Simulation summary

YTiSi (yttrium titanium silicide) (space group P4/nmm)
functional: r²SCAN
shear modulus G: 60.8 GPa
Young's modulus E: 150 GPa

intermetallic MgNi3Be2 (space group P4/mmm)
functional: r²SCAN
enthalpy of formation: -0.3 eV/atom

NbOCl2 (space group C2), gap: G0W0, wavelength: 589, thickness: 500
functional: r2SCAN+rVV10 with independent particles and G0W0's gap
α(589 nm): 0.00 per μm
theoretical maximum solar cell efficiency for a film 500 nm thick: 9.2 %
independent-particle electronic dielectric constant: 4.91

HgIO3 (space group P-1)
functional: r2SCAN+rVV10
maximum zone-center phonon frequency without the nonanalytic correction: 807 cm⁻¹
position of the strongest Raman peak between 120 and 400 cm⁻¹: 291 cm⁻¹
Raman efficiency of the most intense line between 120 and 400 cm⁻¹: 197.3 10⁻⁹ per cm and steradian
total Raman scattering efficiency in the 120–400 cm⁻¹ range (excluding LO modes): 905.5 10⁻⁹ per cm and steradian
integrated intensity of the strongest Raman peak between 120 and 400 cm⁻¹ relative to the whole spectrum: 4 %

NaSr2MnH6 (sodium strontium manganese hydride) (space group Fm-3m)
functional: r2SCAN+rVV10
cell volume per atom: 11 A^3/atom

antiperovskite InLa3N
functional: r²SCAN
phonon-limited resistivity at 300 K along the most conductive direction (r2SCAN): 40.15 μΩ·cm
resistivity ratio of the least conductive to the most conductive direction at the r2SCAN level: 1
Ziman resistivity ρ_e-ph at T = 77 K (r²SCAN): 6.85 μΩ·cm
temperature coefficient of the phonon-limited resistivity at 300 K in r2SCAN: 0.37 % per K
electron mean free time in the Drude model at 300 K: 12.8 fs
ħω_p (r²SCAN): 3.08 eV

BaCu2S2 (space group Pnma)
functional: HSE
computed minimum direct band gap: 2.07 eV
measured: band gap 2.3 eV (α)

Cl4NbOTl (space group C2)
functional: r²SCAN
ε_inf: 4.27

C2H12B10 (space group C2/m)
functional: r2SCAN+rVV10
enthalpy of formation: -0.2 eV/atom

hafnium nitride chloride (HfNCl) (space group R-3m)
functional: r2SCAN+rVV10
remark: without LO-TO splitting
highest-frequency Γ mode without LO–TO splitting: 635 cm⁻¹
measured: highest zone-centre phonon 633 cm⁻¹ (Raman spectroscopy)

Bi2S2Se (space group P3m1)
functional: r²SCAN
ε_inf: 11.11
lowest Γ-point optical vibrational wavenumber: 38 cm⁻¹
maximum phonon frequency ω_max at Γ (with NAC): 255 cm⁻¹
average polar-mode frequency ⟨ω⟩: 89 cm⁻¹

potassium hexafluorosilicate (K2SiF6) (space group P-3m1)
functional: r²SCAN
remark: without LO-TO splitting
highest-frequency Γ mode without LO–TO splitting: 721 cm⁻¹
measured: K2SiF6 (cubic, Fm-3m): highest zone-centre phonon 722 cm⁻¹ (powder, infrared and INS)